First-principles data

Crystal; Space group; Case; Functional; Remark; Result; experiment
AlZr3; Pmmn, #59; -; DFT-r2SCAN; -; "electron-phonon coupling constant λ 0.627; electrons' mean free path at 300 K 2.274 nm"; -
copper; -; biaxially strained by +1% in the (110) plane; DFT-r2SCAN; -; "electron-phonon coupling constant λ 0.130; electrons' mean free path at 300 K 39.41 nm"; unstrained Cu (Fm-3m): electron–phonon coupling constant 0.08 (femtosecond pump-probe reflectivity)
rutile-type ruthenium oxide; -; biaxially strained by +1% in the (110) plane; DFT-PBEsol; -; "electron-phonon coupling constant λ 0.794; electrons' mean free path at 300 K 4.384 nm"; -
Nb3TiCN2; Immm; -; DFT-r2SCAN; -; "electron-phonon coupling constant λ 0.802; electrons' mean free path at 300 K 2.653 nm"; -
MoNb3Si2Ge2; Pmm2, #25; -; DFT-PBEsol; doubtful; "electron-phonon coupling constant λ 0.593; electrons' mean free path at 300 K 4.870 nm"; -
MnP-type cobalt monophosphide; -; -; DFT-PBEsol; -; "electron-phonon coupling constant λ 0.277; electrons' mean free path at 300 K 6.279 nm"; -
AlRuNb; Cmcm, #63; using the ZrRuAl cell parameters; DFT-PBEsol; -; "electron-phonon coupling constant λ 1.126; electrons' mean free path at 300 K 2.797 nm"; -
Ta2AuAl; Cmm2; -; DFT-r2SCAN; -; "electron-phonon coupling constant λ 0.461; electrons' mean free path at 300 K 5.995 nm"; -
WRh2; Immm; -; DFT-r2SCAN; -; "electron-phonon coupling constant λ 0.704; electrons' mean free path at 300 K 4.718 nm"; -
MoV2Ti; F-43m, #216; -; DFT-PBEsol; doubtful; "electron-phonon coupling constant λ 1.506; electrons' mean free path at 300 K 1.393 nm"; -
palladium ditelluride; Pnnm, #58; -; DFT-PBEsol; -; "electron-phonon coupling constant λ 0.742; electrons' mean free path at 300 K 3.873 nm"; PdTe2 (P-3m1): electron–phonon coupling constant 0.59 (polycrystal, by McMillan's formula, McMillan formula with mu* = 0.13)
W3Mo; Pmm2; -; DFT-PBEsol; -; "electron-phonon coupling constant λ 0.288; electrons' mean free path at 300 K 9.798 nm"; -
PtAg3; Pm-3m; -; DFT-r2SCAN; -; "electron-phonon coupling constant λ 0.123; electrons' mean free path at 300 K 42.73 nm"; -
MgZr4Ag; P4/mmm; -; DFT-PBEsol; doubtful; electron-phonon coupling constant λ 0.712; -
GaSr2Si; Amm2, #38; -; DFT-PBEsol; doubtful; "electron-phonon coupling constant λ 0.271; electrons' mean free path at 300 K 5.077 nm"; -
LaTiC; Pmmn; -; DFT-r2SCAN; -; "electron-phonon coupling constant λ 0.855; electrons' mean free path at 300 K 1.954 nm"; -